First-principles data

crystal; space group; system; method; remark; result; measured
Zn2SnSiO6; #146; -; PBE0@PBE; -; calculated Eg 4.99 eV; -
ZrTa; #65; -; PET-OMAD-S (machine-learned potential); -; bulk modulus B 125 GPa; -
Hf3ZrSe8; -; sheet, +1.5% uniaxial strain along a shortest lattice vector; r2SCAN; -; EA 5.02 eV; -
CsGeBrCl2; #123; -; PBEsol; -; average volume per atom 29.9 Å³ per atom; -
CoNiAl2; #6; -; PET-OMat-S (machine-learned potential); -; "speed of sound (shear waves, polycrystal) 3.276 km s⁻¹; elastic Debye temperature θD 479.6 K"; -
PtSSe; -; freestanding sheet; rev-vdW-DF2; without LO-TO splitting; highest-frequency Γ mode without LO–TO splitting 317 1/cm; -
Ni9Ga3C; #123; -; PBE; -; average volume per atom 11.3 Å³ per atom; -
NaCl-type SnSe; -; (001) in-plane biaxial strain of -0.8%; SevenNet-l3i5 (machine-learned potential); -; average volume per atom 27.5 Å³ per atom; unstrained SnSe (Fm-3m): volume = 27.27 Å³/atom (diffraction)
inverse perovskite Ca3SnO; -; (001) in-plane biaxial strain of +1.5%; r2SCAN; -; "energy relative to the unstrained structure 3.869 meV per atom; mean in-plane stress (negative in compression) 1.896 GPa"; -
ZrCr4Nb3N8; #160; 10 GPa; LDA; -; calculated Eg 0.00 eV; -
Y3GaSb4; #156; 8 GPa; PBE0@PBE; doubtful: the step to a band edge, which was taken from another method's bands, may not hold here; calculated minimum direct band gap 1.176 eV; -
GaAs; F-43m; on the lattice of GaP; PBEsol; without LO-TO splitting; highest-frequency Γ mode without LO–TO splitting 305 1/cm; unstrained GaAs (F-43m): highest zone-centre phonon = 269.1 cm⁻¹ (polycrystal, 295 K, micro-Raman)
Sc2CrFeO6; #146; -; PET-OMat-S (machine-learned potential); -; bulk modulus B 174 GPa; -
SnSi2Ge3; Imm2; -1% uniaxial strain along [010]; PBEsol; doubtful: the gap is so narrow that the bands may be inverted; hole conductivity effective mass (directional harmonic mean) 0.085 m_e; -
Mn3Ir; #194; -; PBEsol; -; density of states within about 0.2 eV of the Fermi energy 1.100 states/eV per atom; -
LaZn; #221; -; PBEsol; -; "cell parameter a 3.689 Å; mass density 6.758 g/cm³; average nearest-neighbor distance 3.195 Å"; a = 3.76 Å (B2)
Y2Se3; R-3m; -; LDA; -; min. optical phonon freq. at Γ (imag. as negative) 58.30 1/cm; -
rutile SnO2; P42/mnm; started as rutile; PBE; -; calculated Eg 1.03 eV; band gap = 3.6 eV (n-type)
Ba3CaH8; #221; -; PET-MAD-S 1.6+D3(BJ) (machine-learned potential); -; "G_Hill 26.96 GPa; E_VRH 62.39 GPa; C11 59.92 GPa; C12 15.53 GPa; C44 30.71 GPa; Poisson's ratio (Hill) 0.157"; -
Eu2OSe; #166; -; r2SCAN+rVV10; -; "mean carrier speed at the Fermi energy 1.376 10⁵ m/s; highest spin magnetic moment among all atomic sites 6.537 Bohr magnetons"; -
GeSi5N8; #82; (001) in-plane biaxial strain of +1.6%; PET-OMat-S+D3(BJ) (machine-learned potential); -; average volume per atom 10.0 Å³ per atom; -
GeSi2O6; #21; (100) in-plane biaxial strain of -2%; PBEsol; -; electron effective mass 0.55 m_e; -
antifluorite Rb2Se; -; 4 GPa; PBEsol; -; average volume per atom 35.2 Å³ per atom; Rb2Se (Fm-3m) at ambient pressure: volume = 42.97 Å³/atom (diffraction)
Ga5P2As2Sb; #44; -; SCAN; -; average volume per atom 22.8 Å³ per atom; -
HfZr3O8; #47; 9 GPa; PBE0; -; calculated minimum direct band gap 5.884 eV; -
orthorhombic PtSi; #62; -; SCAN; doubtful: it includes the strain energy of another functional's geometry; enthalpy of formation -0.82 eV/atom; formation enthalpy = -120 kJ/mol (298.15 K)
Ti2Ga; #194; -; r2SCAN; -; average volume per atom 16.0 Å³ per atom; volume = 16.15 Å³/atom (diffraction)
CsLuMn2O6; #187; -; PBE; -; "cell parameter a 5.579 Å; length of lattice vector c 4.868 Å; mass density 6.501 g/cm³; average nearest-neighbor distance 2.089 Å; minimum first-shell coordination distance d_min of O 1.908 Å; d_max from O to its first coordination shell 1.922 Å"; -
cubic CdTe; -; -; PBEsol; doubtful; mean high-frequency relative permittivity 9.521; electronic permittivity = 7.18 (zincblende)
BiSb; #160; -; PBE+D3(BJ); without LO-TO splitting; highest-frequency Γ mode without LO–TO splitting 125 1/cm; -
MgZn3O4; #6; applied [001]–[100] shear of +2.25%; PBEsol; -; "average nearest-neighbor distance 1.971 Å; minimum first-shell coordination distance d_min of O 1.960 Å; d_max from O to its first coordination shell 1.992 Å"; -
SnSi2GeO8; #2; -; MACE-MPA-0 (machine-learned potential); -; average volume per atom 9.5 Å³ per atom; -